Computed values

rhombohedral ordered Sc0.75Al0.25N in R-3m, #166, -0.5% axial strain in the [11-20] direction by LDA → volume per atom 10.2 Å³/atom
orthorhombic GaTh in Pnma, #62, -0.75% axial strain in the [001] direction by PET-MAD-S 1.6 (machine-learned potential) → volume per atom 24.7 Å³/atom [lab value: unstrained GaTh (Pnma): volume 25.58 Å³/atom (diffraction)]
tetragonal MgO2Sn in I4mm, #107 by PBEsol+D3(BJ) → volume per atom 16.5 Å³/atom
trigonal ordered Ge0.2Si0.8C in P3m1, #156 by GFN1-xTB (tight binding) → volume per atom 11.5 Å³/atom
tetragonal AlTa in P4/mmm, #123, -1% axial strain in the [001] direction by PBEsol → volume per atom 16.3 Å³/atom
PbTiO3 in Amm2, -1% biaxial strain in the (001) plane by MACE-MPA-0 (machine-learned potential) → volume per atom 12.9 Å³/atom [lab value: unstrained PbTiO3 (P4mm): volume 12.68 Å³/atom (298 K, diffraction)]
HfTi3Si4 in Pmn21, -1.5% biaxial strain in the (001) plane by PET-MAD-S 1.6 (machine-learned potential) → volume per atom 15.0 Å³/atom
Mg2SSe in P3m1 by WC → volume per atom 24.9 Å³/atom
trigonal S2Ti in P-3m1, #164, +2.4% axial strain in the [1-100] direction by PBE+D3(BJ) → volume per atom 18.3 Å³/atom [lab value: unstrained S2Ti (P-3m1): volume 18.96 Å³/atom (diffraction)]
bcc Ag by r2SCAN → volume per atom 17.5 Å³/atom [lab value: Ag (Fm-3m): volume 16.87 Å³/atom (diffraction)]
monoclinic Ge2SiSn3 in Cm, #8 by PET-OMat-S (machine-learned potential) → volume per atom 29.2 Å³/atom
rhombohedral ordered AlP0.5As0.5 in R3m, #160 by PBE+D4 → volume per atom 21.5 Å³/atom
hexagonal HfMo2N4Zr in P-6m2, #187 by PBE → volume per atom 11.1 Å³/atom
monoclinic O5TaV in Cm, #8, +3% axial strain in the [100] direction by PET-OMAD-S (machine-learned potential) → volume per atom 13.0 Å³/atom [lab value: unstrained O5TaV (Pnma): volume 16.19 Å³/atom (diffraction)]
trigonal HfSSe in P-3m1, #164, at a pressure of 2 GPa by rev-vdW-DF2 → volume per atom 22.2 Å³/atom
tetragonal ordered Zn0.75Cd0.25 in I4/mmm, #139 by PBE → volume per atom 17.3 Å³/atom